crystal & symmetry & functional & result & measured \\
\hline
Cu1 N2 P1 & I-42d, tetragonal & PBEsol & PBEsol orientation-averaged coefficient of linear thermal expansion α at 300 K in the full quasiharmonic approximation 7.2 ppm/°C; fraction of the positive thermal expansion canceled by negative-Grüneisen modes at 300 K (PBEsol) 0.0 % & - \\
rubidium cadmium trifluoride & P4/mbm, tetragonal & r2SCAN+rVV10 & atomic volume 16.9 Å^3/atom & - \\
Cs1 Li1 S1 & Cmce, orthorhombic & r2SCAN+rVV10 & enthalpy of formation -1.41 eV per atom & - \\
B4 Ta1 V2 & Immm, orthorhombic & r2SCAN & rigidity modulus 235.8 GPa; tensile modulus 560 GPa & - \\
spinel manganese dioxide & - & r2SCANh & computed E_gap 3.31 eV & MnO2 (P42/mnm): band gap 0.26 eV (powder) \\
Bi1 Cu1 F6 & R-3, rhombohedral & HSE06 & computed minimum direct band gap 2.09 eV; density 4.91 g/cc & - \\
Mn3VF8 & P2 & r2SCAN+U & largest site-resolved magnetic moment 4.26 μ_B; spontaneous magnetization 0.15 T; FM stabilisation energy against the most favourable competing order -14 meV per magnetic atom & - \\
eta-TiNi3 & P63/mmc & r2SCAN & density 8.17 g/cc; energy relative to competing phases -117 meV per atom; energy of cohesion 5.13 eV per atom; N(EF) 0.17 per eV per atom & - \\
Ge2 H6 K1 Na1 & Cm, monoclinic & r2SCAN & enthalpy of formation -0.13 eV per atom & - \\
Ba2 Cs1 O9 Pa2 Y1 & P-3m1, trigonal & r2SCAN & density 7.08 g/cc; energy relative to competing phases 21 meV per atom; energy of cohesion 6.67 eV per atom & - \\
B1 Re3 Si2 V3 & P-62m, hexagonal & r2SCAN & enthalpy of formation -0.56 eV per atom & - \\
LiCrTe2 & P-3m1 & r2SCAN+rVV10 & largest site-resolved magnetic moment 3.19 μ_B; spontaneous magnetization 0.00 T; FM stabilisation energy against the most favourable competing order -4 meV per magnetic atom & ordered moment 3.09 μB (for Cr, 1.8 K, neutron powder diffraction) \\